DFT results

tetragonal Sr<sub>3</sub>Zn<sub>2</sub>O<sub>4</sub>I<sub>2</sub> (space group I4/mmm) | HSE06 | computed band-gap energy: 1.9 eV
monoclinic potassium pyrosulfate (K<sub>2</sub>S<sub>2</sub>O<sub>7</sub>) (space group C2) | HSE06 | computed band-gap energy: 7.2 eV
orthorhombic Mg<sub>3</sub>ZnO<sub>4</sub> (magnesium zinc oxide) (space group Cmmm) | r2SCANh | computed band-gap energy: 5.2 eV
KSr2GdS4 (space group I4/mmm) | r²SCAN | computed band-gap energy: 2.6 eV
orthorhombic Sr<sub>2</sub>SiS<sub>4</sub> (space group Ama2) | PBE | computed band-gap energy: 3.3 eV; vs measured: Sr2SiS4 (monoclinic P21/m): band gap 4.35 eV (powder, diffuse reflectance)
spinel Lu<sub>2</sub>CdS<sub>4</sub> | r2SCAN+rVV10 | computed band-gap energy: 1.5 eV; vs measured: band gap 2.5 eV (powder, 300 K, optical)
monoclinic vanadium pentoxide (V<sub>2</sub>O<sub>5</sub>) (space group C2/m) | HSE06 | computed band-gap energy: 3.4 eV; vs measured: V2O5 (orthorhombic layered (Pmmn)): optical gap 2.3 eV (single crystal, 300 K, transmission EELS)
cubic GeSiF<sub>8</sub> (space group P-43m) | HSE06 | computed band-gap energy: 8.8 eV
orthorhombic scandium oxybromide (ScOBr) (space group Pmmn) | GW (G0W0@r2SCAN) | computed band-gap energy: 6.3 eV
tetragonal Li<sub>4</sub>Ca<sub>3</sub>F<sub>10</sub> (lithium calcium fluoride) (space group I4/mmm) | r²SCAN | computed band-gap energy: 8.1 eV
orthorhombic Sn<sub>2</sub>BrF<sub>3</sub> (space group Cmcm) | HSE06 | computed band-gap energy: 3.3 eV
CaZn2P2 (space group P-3m1) | HSE06 | computed band-gap energy: 1.6 eV
Sr2Sn (space group Fm-3m) | HSE06 | computed band-gap energy: 0.9 eV
CaSnN2 (space group R-3m) | DD-r2SCANH with spin-orbit coupling | computed band-gap energy: 3.1 eV; vs measured: band gap 2.3 eV (UV-vis diffuse reflectance)
monoclinic ThTiO<sub>4</sub> (thorium titanium oxide) (space group P2/c) | r²SCAN | computed band-gap energy: 3.5 eV
orthorhombic CsWOF<sub>5</sub> (space group Imm2) | r2SCAN+rVV10 | computed band-gap energy: 4.8 eV